Simulation summary

Crystal	Space group	Case	lab value	Method	Remark	Result
Sr$_2$OTe	P4/nmm	-	-	HSEsol	without LO-TO splitting	highest-frequency Γ mode without LO–TO splitting 406 cm^-1
Heusler Fe$_2$VSi	-	(2 1 1) face	-	r²SCAN	-	surface energy 2.72 J/m2
Y$_5$Zn$_2$	C2/c	-	-	r²SCAN	-	ΔE$_f$ -0.18 eV atom⁻¹
In$_5$Se$_5$Br	Pmn2$_1$	-	-	HSE06 with spin-orbit coupling where it matters, over all directions	-	electron effective mass 0.47 m_e
AgCd$_2$InSe$_4$	I$\bar{4}$2m	-	-	DD-r²SCANH with spin-orbit coupling	-	minimum direct energy gap less the fundamental gap with the dielectric-dependent hybrid DD-r²SCANH 0.00 eV
In3AsS3	R3m	temperature: 300	-	Boltzmann equation in r²SCAN	-	isotropic average of the lattice thermal conductivity at room temperature at the r2SCAN level 8.25 W m⁻¹ K⁻¹; lowest directional κ$_L$ at room temperature (r2SCAN, phonon BTE) 7.91 W m⁻¹ K⁻¹; ratio of largest to smallest principal lattice thermal conductivity at room temperature from the phonon Boltzmann equation at the r²SCAN level 1.13; r2SCAN Boltzmann-equation mean phonon linewidth relative to frequency at room temperature 1.25 %; coherence fraction κ$_C$/(κ$_P$ + κ$_C$) at room temperature from r2SCAN BTE calculations 1.31 %
magnesite (magnesium carbonate)	-	-	shear modulus 68 GPa (magnesite), Young's modulus 169.7 GPa (magnesite)	r²SCAN+rVV10	-	shear modulus μ 74 GPa; Young's modulus 185 GPa
Sc$_6$Ni$_2$N	P2$_1$/c	-	-	r²SCAN	-	bulk modulus 89 GPa
Y3MgN	Pm-3m	-	-	r²SCAN	-	λ$_{ep}$⟨(ħω)²⟩ in r²SCAN, including any correction for spin–orbit coupling 89 meV²; electron-phonon-coupling-weighted log-average phonon energy 10.1 meV
Pr$_2$SiO$_4$(CN$_2$)	P$\bar{1}$	-	-	r²SCAN	-	ΔE$_f$ -2.54 eV atom⁻¹
ordered Ga$_{0.875}$Al$_{0.125}$As	F$\bar{4}$3m	-	-	r²SCAN	-	ΔE$_f$ -0.47 eV atom⁻¹
BiIn3Te2	I4/mmm	(112) surface	-	r²SCAN+rVV10	-	WF 4.36 eV
scandium monotelluride	P6$_3$/mmc	wavelength: 555, thickness: 200	-	PBEsol, from the optical spectrum	-	intraband plasma frequency 2.31 eV
YThN$_2$	P4/mmm	-	-	r²SCAN	-	ΔE$_f$ -1.82 eV atom⁻¹
CaB$_2$C$_2$	I4/mcm	-	-	TASK	-	calculated difference between the minimum direct gap and the fundamental gap with the TASK functional 0.16 eV
double perovskite barium indium niobate	-	-	-	r²SCAN	-	V/N 14.3 Å3/atom
HgZnGe2As4	I-4	-	-	HSE06+D3	-	ΔE$_f$ -0.08 eV atom⁻¹
lanthanum(III) sulfide	Pnma	-	La2S3 (γ, Th3P4-defect structure, I-43d): electronic permittivity 7	r²SCAN	-	high-frequency dielectric constant ε$_∞$ (r2SCAN) 6.89
barium monogermanide	Cmcm	-	volume 32.45 Å³/atom (diffraction)	r²SCAN	-	V/N 33.1 Å3/atom
TlThF$_5$	P2$_1$/c	-	-	r²SCAN	-	magnetization M 0.00 μB/atom
ordered InAs$_{0.25}$P$_{0.75}$	Amm2	-	-	r²SCAN	-	theoretical density 4.93 g/cm³; energy relative to competing phases 5 meV per atom; cohesive energy per atom 3.20 eV atom⁻¹
double perovskite Mn$_2$CrSbO$_6$	-	-	-	Boltzmann equation in r²SCAN+U	without scattering by spins	κ$_{lat}$ anisotropy ratio (max/min) at room temperature from BTE calculations using r2SCAN with a Hubbard U correction 1.21; lowest directional κ$_L$ at room temperature (r2SCAN+U, phonon BTE) 4.12 W m⁻¹ K⁻¹; mean phonon thermal conductivity κ$_{ph}$ at room temperature calculated using r2SCAN with a Hubbard U correction 4.50 W m⁻¹ K⁻¹
zinc-blende beryllium monosulfide	-	-	-	HSE	-	calculated minimum direct energy gap 6.80 eV
Pb4SeS3	R-3m	-	-	HSE	-	calculated minimum direct energy gap 0.78 eV